Computed values

At the r2SCAN meta-GGA level, the hexagonal MnBe<sub>2</sub> (10-10) surface (space group P6<sub>3</sub>/mmc) shows a specific surface energy of 2.71 J/m².
According to r2SCAN meta-GGA, orthorhombic Ca<sub>3</sub>Pd (space group Pnma) has a transport spin polarization (negative if minority spins dominate) of 0.00 %, a minimum plasma frequency over all directions of 2.34 eV, a largest plasma energy ħω_p along any direction of 2.85 eV, a product of bulk resistivity and electron mean free path of 28.6 10⁻¹⁶ Ω m², a resistivity times electron mean free path along the axis where the product is smallest of 25.0 10⁻¹⁶ Ω m² and a ρ<sub>0λ</sub> along the worst transport axis of 35.2 10⁻¹⁶ Ω m².
According to r2SCAN+DMFT at 600 K with a fixed double counting, cubic Mn<sub>3</sub>SnC (space group Pm-3m) has a relative change in ρ at one-tenth of the assumed scattering rate of 0.00 %, a paramagnetic-state power factor at 600 K from dynamical mean-field theory of 0.1 μW/(cm K²) and a paramagnetic DMFT electronic thermal conductivity at 600 K of 6.5 W/mK.
According to r2SCAN meta-GGA, rhombohedral CdAlSbSe (space group R3m) has a high-frequency dielectric constant ε<sub>∞</sub> (r2SCAN) of 8.20.
According to r2SCAN+rVV10, tetragonal In<sub>4</sub>As<sub>3</sub>S (space group I-42m) has a net magnetic moment μ of 0.00 μB per atom.
At the r2SCAN meta-GGA level, the orthorhombic Zr<sub>3</sub>GeSi (021) surface (space group Cmmm) shows a specific surface energy of 1.93 J/m².
At the HSEsol level, monoclinic Ba<sub>3</sub>SeO<sub>6</sub> (space group C2/m) shows an optical dielectric constant of 3.80, a min. optical phonon freq. (Γ point) of 55 cm^-1 and a wavenumber of the highest vibrational mode at the Brillouin zone center with TO–LO splitting of 745 cm^-1.
According to r2SCAN+U+rVV10, 3R-AgFeO<sub>2</sub> has a formation energy from the elements of -1.16 eV/atom.
According to r2SCAN+rVV10, the tetragonal CaIn<sub>2</sub>Bi (110) surface (space group P4/mmm) has a specific surface energy of 0.67 J/m².
At the HSE06 hybrid DFT level, orthorhombic Rb<sub>2</sub>CrO<sub>3</sub> (space group Cmce) shows a calculated electronic band gap of 3.28 eV.
According to HSE06 hybrid DFT, monoclinic ZrW<sub>2</sub>O<sub>8</sub> (space group C2/m) has a calculated smallest direct gap of 4.89 eV and a calculated E<sub>g</sub> (with SOC) of 4.76 eV. Experimentally, ZrW2O8 (P213) has an optical gap of 4.0 eV (at an unstated temperature). Experimentally, ZrW2O8 (P213) has a band gap of 4.0 eV (powder).
At the HSE06 hybrid DFT level, tetragonal CuHg<sub>2</sub>AlS<sub>4</sub> (space group I-4) shows a net magnetic moment μ of 0.00 μB per atom.